Calculated properties

[PBE] rock-salt scandium nitride in Fm-3m: volume per atom = 11.5 Å³ per atom [experiment: volume = 10.94 Å³/atom (diffraction)]
[PBEsol] CsScF₄ (cesium scandium fluoride) in I-4m2 (remark: doubtful): volume per atom = 20.3 Å³ per atom
[MACE-MPA-0 (machine-learned potential)] Ir₂NiSi₆ (iridium nickel silicide) in Immm: volume per atom = 14.9 Å³ per atom
[PET-OMat-S (machine-learned potential)] Ta3W2C5 in C2/m: volume per atom = 10.9 Å³ per atom
[PBEsol] NiCu2Al in F-43m: volume per atom = 11.6 Å³ per atom
[PBE+D3(BJ)] ordered In₀.₂Ga₀.₄Al₀.₄Sb in Imm2: volume per atom = 30.4 Å³ per atom
[MACE-MPA-0 (machine-learned potential)] t-zirconia: volume per atom = 11.8 Å³ per atom [experiment: volume = 11.13 Å³/atom (diffraction)]
[r2SCAN] Zr₃Si₂O₁₀ in C2/m: volume per atom = 11.7 Å³ per atom
[LDA] ordered Hf₀.₇₅Zr₀.₂₅O₂ in Pmm2, ε_[001] = -1%, uniaxial: volume per atom = 10.5 Å³ per atom
[AM05] ordered Ta₀.₅Nb₀.₅O₂ in Cmmm, at a pressure of 8 GPa: volume per atom = 11.3 Å³ per atom
[PBEsol] β-gallium oxide, under biaxial strain of +1.5% in the (001) plane: volume per atom = 10.8 Å³ per atom [experiment: unstrained Ga2O3 (C2/m): volume = 10.44 Å³/atom (273 K, diffraction)]
[EAM (force field)] W₂Ag intermetallic in Fmmm, ε_[100] = -0.75%, uniaxial: volume per atom = 16.8 Å³ per atom
[PBE] TaWC2 in Fd-3m: volume per atom = 10.9 Å³ per atom
[MACE-MPA-0 (machine-learned potential)] InGaO₃ (indium gallium oxide) in Cm, ε_[001] = +1%, uniaxial: volume per atom = 12.4 Å³ per atom [experiment: unstrained InGaO3 (P63/mmc): volume = 11.42 Å³/atom (diffraction)]
[revPBE] fluorite-type tin dioxide: volume per atom = 11.4 Å³ per atom [experiment: SnO2 (P42/mnm): volume = 11.92 Å³/atom (diffraction)]
[PET-OMAD-S (machine-learned potential)] CdPbTe2 in P3m1: volume per atom = 39.7 Å³ per atom
[PBEsol] ordered Hf₀.₂₅Zr₀.₂₅Ti₀.₅N in Pmmm, under biaxial strain of +1.6% in the (010) plane: volume per atom = 10.9 Å³ per atom
[EAM (force field)] Fe₃Pt₂Ni₃ intermetallic in P4mm, ε_[110] = -1.5%, uniaxial: volume per atom = 11.6 Å³ per atom
[CHGNet 0.3.0 (machine-learned potential)] K2WAgF6 in Fm-3m: volume per atom = 19.0 Å³ per atom
[PBEsol] BaAlGe (barium aluminum germanide) in P-6m2: volume per atom = 27.5 Å³ per atom
[PBE] Tl₂AgTiF₆ (thallium silver titanium fluoride) in Fm-3m, under biaxial strain of +0.5% in the (001) plane: volume per atom = 18.7 Å³ per atom
[PET-OMat-S (machine-learned potential)] ordered Mg₀.₅Zn₀.₅O in P4/mmm, ε_[110] = +1.5%, uniaxial: volume per atom = 10.0 Å³ per atom
[PBEsol] Sn3SSe2 in P-3m1: volume per atom = 25.3 Å³ per atom
[MACE-MPA-0 (machine-learned potential)] Ti₂Hf₃Nb₂C₇ (titanium hafnium niobium carbide) in Imm2, under biaxial strain of -0.75% in the (001) plane: volume per atom = 11.5 Å³ per atom